Computed values

Within DFT-PBEsol, Zr₂N₂O (I4/mmm) is found to have a lowest optical phonon at the zone centre (negative if imaginary) of 164.4 cm⁻¹, a mean electronic relative permittivity of 5.914, a mean lattice thermal conductivity at 300 K of 23.43 W/(m K), a lattice thermal conductivity across the c axis at 300 K of 27.54 W/(m K), a lattice thermal conductivity along the c axis at 300 K of 15.22 W/(m K) and a mean lattice thermal conductivity at 300 K with a single isotope of each element of 23.78 W/(m K). Mn2Ru4Al3In3 (I4/mmm) (on the lattice of Mn2Fe4Al3In3) was studied in PBEsol+DMFT, where its largest lasting moment of a d shell in the paramagnet equals 3.300 μB and its largest instantaneous moment of a d shell equals 3.480 μB. Within mBEEF, Sc₂InTe (R3m) (in the unit cell of Sc₂InSe) (remark: doubtful) is found to have a mean Fermi velocity of 3.060 10⁵ m/s. Within DFT-PBEsol, CaMgZn (I4mm) (on the lattice of CaMgCu) is found to have a resistivity at 300 K of 14 μΩ cm. AuAlTe2 (I-42d) was studied in DFT-HSE06, where its volume equals 30 Å³/atom. cinnabar CdTe (P3121) (+2.4% biaxial strain in the (10-10) plane) was studied in Stillinger-Weber (force field), where its volume equals 33 Å³/atom. When unstrained CdTe (F-43m) is measured, the volume is 34.01 Å³/atom (diffraction). Fe₆IrRh₂Au₃ (C2/m) was studied in DFT-PBEsol, where its volume equals 14 Å³/atom. Within DFT-r2SCAN, CaCdSi (P4/nmm) is found to have a density of states within about 0.2 eV of the Fermi level of 0.178 states/eV per atom, a Drude plasma energy (mean over directions) of 1.754 eV, a Drude plasma energy (in the basal plane) of 1.978 eV, a Drude plasma energy (along c) of 1.183 eV, a resistivity times mean free path, ρλ (mean over directions) of 65.75 10⁻¹⁶ Ω m² and a resistivity times mean free path, ρλ (in the basal plane) of 56.24 10⁻¹⁶ Ω m². Within MACE-MPA-0 (machine-learned potential), CaZn₃Te₄ (Pm) is found to have a formation energy of -0.7 eV/atom. RhAgCu₄ (F-43m) was studied in MS-B86bl, where its calculated band gap equals 0.0 eV. HfAu₂Zn (Fm-3m) was studied in DFT (LDA), where its density of states within about 0.2 eV of the Fermi level equals 0.419 states/eV per atom and its mean Fermi velocity equals 7.223 10⁵ m/s. fluorite-type PtIn₂ (+2.25% strain along [110], no Poisson relaxation) was studied in DFT-r2SCAN, where its lowest optical phonon at the zone centre (negative if imaginary) equals 124.9 cm⁻¹. MgPd₄Zn₂Ga (P4/mmm) was studied in MACE-MPA-0 (machine-learned potential), where its formation energy equals -0.6 eV/atom. NiCr (Pmma) was studied in DFT-HSE06 (remark: without LO-TO splitting), where its highest zone-center phonon equals 314 cm-1. Within DFT-r2SCAN, In₄GeS₃ (I4/mmm) is found to have a formation energy of -0.5 eV/atom. Within DFT-r2SCAN, Hg₈S₇Se (P3m1) (remark: without LO-TO splitting) is found to have a highest zone-center phonon of 281 cm-1. CaZn₇S₅Se₃ (P3m1) was studied in DFT-PBEsol, where its volume equals 21 Å³/atom. CaRhZn₅ (P4/mmm) was studied in DFT-PBEsol, where its lowest optical phonon at the zone centre (negative if imaginary) equals -36.24 cm⁻¹. Within SCAN+rVV10, Ag₃LiS₂ (R-3m) is found to have a volume of 23 Å³/atom. PdPtAgIn (I4/mmm) was studied in r²SCAN+SOC, where its density of states within about 0.2 eV of the Fermi level equals 0.298 states/eV per atom. Within DFT-PBEsol, La2PdCu (Amm2) is found to have a formation energy of -0.4 eV/atom. Sr₆AsN (C2/m) was studied in DFT-r2SCAN, where its volume equals 40 Å³/atom. BeCuAgGeS₄ (I-4) was studied in SG4, where its volume equals 18 Å³/atom. Within AM05, BiTeF (P63mc) (+1% biaxial strain in the (0001) plane) is found to have a volume of 28 Å³/atom.